Computed values

IrCuAl (space group #74); DFT-LDA; volume per atom: 12.5 A^3/atom
LaCoSb (space group #109); SevenNet-l3i5 (machine-learned potential) (remark: doubtful: it relaxed to a cell whose proportions differ from the given one's by over 8%); volume per atom: 23.7 A^3/atom
ordered Sc0.2In0.4Al0.4N (space group #160); r²SCAN; volume per atom: 13.3 A^3/atom
CoAu7 (space group I4/mmm); HSE; volume per atom: 17.1 A^3/atom
Y4RuNi3 (space group #123); SevenNet-l3i5 (machine-learned potential); volume per atom: 19.8 A^3/atom
K4WO5 (space group #79), under biaxial strain of -1% in the (110) plane; PBEsol+D3(BJ)-ATM; volume per atom: 16.2 A^3/atom
C20H12N4S4 (space group #15), 2 GPa; PET-OMat-S+D3(BJ) (machine-learned potential); volume per atom: 9.9 A^3/atom; vs measured: C20H12N4S4 (C2/c) at ambient pressure: volume 11.37 Å³/atom (293 K, diffraction)
ordered NbS0.5Se0.5Te (space group #156), P3m1 ordering, 0% unlike pairs; rVV10; volume per atom: 24.9 A^3/atom
Ga4AlAs2Sb3 (space group Imm2), -2% biaxial strain in the (100) plane; PET-OMAD-S (machine-learned potential); volume per atom: 25.5 A^3/atom
Na4BaAs2 (space group #166); SevenNet-0 (machine-learned potential); volume per atom: 28.0 A^3/atom
TaMnAl2 (space group #123); GGA-PBEsol; volume per atom: 14.4 A^3/atom
BaCaSn2O6 (space group R32); GGA-PBEsol; volume per atom: 13.4 A^3/atom
Mg3Sn3Se2Te4 (space group #12), +3% axial strain in the [001] direction; r²SCAN; volume per atom: 28.6 A^3/atom
NbMo2CrN2 (space group #99), under biaxial strain of +3% in the (001) plane; SevenNet-0 (machine-learned potential); volume per atom: 12.3 A^3/atom
Pb4Zn2Se3Te3 (space group C2/m), at 3 GPa; r²SCAN; volume per atom: 27.2 A^3/atom
Al5NAs2Sb2 (space group R3m); r²SCAN; volume per atom: 22.7 A^3/atom
BeTiIrAl (space group #216); r²SCAN; volume per atom: 13.3 A^3/atom
MnTe (space group #166); GGA-PBEsol; volume per atom: 22.7 A^3/atom; vs measured: MnTe (P63/mmc): volume 24.89 Å³/atom (diffraction)
Zn2GeO4 (space group I-42d); rigid-ion Morse (force field); volume per atom: 12.0 A^3/atom; vs measured: Zn2GeO4 (R-3): volume 13.41 Å³/atom (diffraction)
NaGaSe2 (space group #72); rev-vdW-DF2; volume per atom: 23.0 A^3/atom
Al3NbW2Ag2 (space group #25), 3 GPa; r²SCAN+D3(BJ); volume per atom: 15.6 A^3/atom
TiNb2Mo3 (space group Cmmm), +1.5% biaxial strain in the (010) plane; BEEF-vdW; volume per atom: 16.8 A^3/atom
SrFe2Ga5 (space group Immm); GGA-PBEsol; volume per atom: 17.2 A^3/atom
InGaMgO4 (space group #160), under biaxial strain of -1.6% in the (0001) plane; GGA-PBEsol; volume per atom: 11.5 A^3/atom